Simulation summary

At the GGA-PBEsol level, Zr3NbGa2C2 (P3m1) shows a second-order elastic constant C33 of 240.6 GPa, a second-order elastic constant C44 of 105.1 GPa, an isotropic Poisson ratio (VRH) of 0.234, a longitudinal wave velocity of the polycrystalline aggregate of 6.311 km/s, a polycrystalline transverse sound velocity of 3.721 km/s and a Debye characteristic temperature from elastic data of 488.1 K. Measurements on BiPO4 (P21/m) find a volume of 13.44 Å³/atom (diffraction). According to r²SCAN, BiPO4 (Cmcm) has a volume per atom of 13.4 Å3/atom. At the r²SCAN level, NbZr3C2N2 (Cmmm) shows a volume per atom of 12.1 Å3/atom. According to vdW-DF2, Zr3CuZn2 (P4mm) has a ΔHf of -0.16 eV/atom. According to GGA-PBEsol, CuAgIn2Se2Te2 (P1) (under +2.25% shear between [010] and [100]) has a lowest zone-center optical phonon frequency (negative if imaginary) of 40.05 cm-1. According to PET-OMat-S+D3(BJ) (machine-learned potential), ordered In0.25Ga0.75Te0.75Se0.25 (P3m1) (biaxially strained by +1.5% in the (0001) plane) has a volume per atom of 30.4 Å3/atom. According to PET-OMat-S (machine-learned potential), V2Se3 (R-3c) (remark: not the ground state) has a ΔHf of -0.66 eV/atom. According to GGA-PBEsol, KRbIn2As2O (Cm) has a lowest zone-center optical phonon frequency (negative if imaginary) of 64.99 cm-1.